Calculated properties

r²SCAN run on PbZnF6 (space group R-3) finished: energy to give off F2 = 2.60 eV per molecule, mass that the first step gives off as F2 = 4.9 %
GGA-PBE run on NaBiF6 (space group R-3) finished: volume = 19 Å³/atom; vs lab value: volume 16.36 Å³/atom (diffraction)
r²SCAN+U run on La2NiFeO6 (space group C2/m) finished: energy of formation = -2.7 eV/atom
r²SCAN+U run on LiMn4O8 (space group Cm) finished: volume = 11 Å³/atom; vs lab value: LiMn4O8 (P213): volume 10.42 Å³/atom (293 K, diffraction)
r²SCAN run on Cs3CuC4 (space group R-3m) finished: electronic permittivity by r2SCAN = 3.01
r²SCAN+rVV10 run on TiVO4 (space group Cmc21) finished: calculated least direct gap = 0.54 eV
r²SCAN run on Li2Sr3Ni5N4 (space group Immm) (remark: the magnetic order is undecided) finished: net moment = 0.1 μB/atom
r²SCAN+rVV10 run on Mn2TeO6 (space group P312) finished: energy of formation = -1.7 eV/atom
HSE run on Cs2Tl3I6Br (space group P4mm) finished: calculated least direct gap = 1.14 eV
the RPA on formation and cohesion (on PBEsol's orbitals) run on cuprite copper(I) oxide finished: formation energy by the RPA = -0.51 eV per atom, cohesive energy by the RPA = 3.46 eV per atom; vs lab value: formation enthalpy -168.6 kJ/mol, or -0.5825 eV/atom (cuprite, 298 K), cohesive energy 1094.4 kJ/mol (298.15 K, atomisation enthalpy at 298 K)
r²SCAN+rVV10 run on MnFe2Se4 (space group I-42m) finished: volume = 24 Å³/atom
r²SCAN run on K5AuSb2 (space group R-3m) finished: net moment = 0.0 μB/atom
r²SCAN+U run on Ca2MnO4 (space group Cmce) finished: density = 4.10 g/cm³, energy above competing phases = -14 meV/atom; vs lab value: Ca2MnO4 (K2NiF4 type, I4/mmm): density 4.067 g/cm³ (powder, 298 K, from measured lattice constants, X-ray density)
r²SCAN run on Ba7Rh2O11 (space group I4/mmm) (remark: the magnetic order is undecided) finished: net moment = 0.0 μB/atom
r²SCAN+rVV10 run on Hg5W3S6 (space group P31m) finished: density = 9.31 g/cm³, energy above competing phases = 52 meV/atom, cohesive energy = 3.92 eV/atom, states at Fermi level = 0.00 per eV per atom
r²SCAN run on Zr6O (space group R-3) finished: net moment = 0.0 μB/atom